First-principles data

Compound	Space group	Case	Method	Remark	Result	experiment
AlLiH4 (110) surface	P-43m, no. 215	5.7 Å film	r2SCAN	doubtful: it includes the strain energy of another functional's geometry	γ_surf 0.16 J/m^2	-
SnSeS (110) surface	Imma, no. 74	13.3 Å film	r2SCAN	-	γ_surf 0.33 J/m^2	-
GaP	-	(11-20) film, about 8 Å thick	PBE+D3	-	conduction band minimum below the vacuum level 3.69 eV	-
In2BAs3 (11-20) surface	P3m1, no. 156	4.1 Å film	PBE	-	ionization energy 5.25 eV	-
K3NaGa6	I4mm	-	PET-MAD-S 1.6 (machine-learned potential)	-	volume 26.1 Å^3/atom	-
rock-salt ZnS	Fm-3m, no. 225	-	PET-OMAD-S (machine-learned potential)	-	volume 15.8 Å^3/atom	ZnS (4-layer polytype, P63mc): volume = 19.81 Å³/atom (diffraction)
ordered Mg0.875Zn0.125S	Cmmm, no. 65	bismuth-for-magnesium substitution (site 1 of 4), 1 in 21	SevenNet-0+D3(BJ) (machine-learned potential)	-	substitution energy E_sub 3.35 eV	-
wurtzite GaAs (10-10) surface	-	6.9 Å film	PBEsol	-	mean nearest-neighbour distance 2.421 angstrom; vertical distance between the film's topmost and bottommost nuclei 5.190 angstrom; closest atom–atom distance 2.384 angstrom	-
MgO (110) surface	Fm-3m, no. 225	4.5 Å film	HSE06@PBE	-	calculated energy gap 2.89 eV	bulk MgO (Fm-3m): band gap = 7.77 eV
HfSnSe3Te	P3m1	-	r2SCAN+rVV10	-	formation enthalpy -0.85 eV atom⁻¹	-
TiC2O6	C222	-	PBE	-	volume 11.6 Å^3/atom	-
Sn8PdCu	C222, no. 21	-	r2SCAN	-	D(E) averaged from about 0.4 eV below to about 0.4 eV above E_F 0.381 states/eV per atom; mixing enthalpy with respect to Ccce CuSn4 and Ccce PdSn4 -0.684 meV atom⁻¹	-
Cd2PI	P3m1	(11-20) surface, 8.7 Å film	PBEsol	-	γ_surf 0.25 J/m^2	-
B3NP2 (100) surface	Imm2, no. 44	7.5 Å film	LAK	-	ionization energy 5.92 eV	-
Heusler Co2MnSb (110) surface	Fm-3m, no. 225	4.2 Å film	PBEsol	-	magnetic moment 1.22 μB/atom	-
Sc3Al2N5	Immm	-	r2SCAN+rVV10	doubtful: it includes the strain energy of another functional's geometry	formation enthalpy -1.84 eV atom⁻¹	-
HfZr2SiO8	Cmmm, no. 65	neutral hafnium-site vacancy, 48-atom cell, from the pure elements	r2SCAN	-	defect formation energy 15.72 eV	-
ε-InSe	-	sheet, 2 layers	HSE06	-	conduction band minimum below the vacuum level 4.29 eV	InSe (layered, R3m): electron affinity = 4.45 eV (few layers)
Zn2SiO4-II	-	neutral silicon-site vacancy, 28-atom cell, from the pure elements	PET-OMat-S (machine-learned potential)	-	defect formation energy 14.20 eV	-
MoWTa (010) surface	Cmmm, no. 65	6.8 Å film	EAM (force field)	-	γ_surf 2.29 J/m^2	-
Bi2Sb4Se3Te6	-	tin-for-antimony substitution (site 1 of 2) in a sheet, 12.5% Sn	HSE06	-	calculated electronic gap between occupied and empty levels 0.000 eV	-
W2S3Se	P-3m1	neutral Se vacancy, 36-atom cell	PBE0@PBE	-	calculated largest energy gap near the Fermi level 1.538 eV; calculated electronic gap between occupied and empty levels 1.538 eV	-
SnVNb2O8	Imm2, no. 44	-	PBEsol	-	magnetic moment 0.20 μB/atom	-
GeSb2STe3	R3m	sheet, 1 layer	rev-vdW-DF2	-	cleavage energy 0.45 J/m^2	-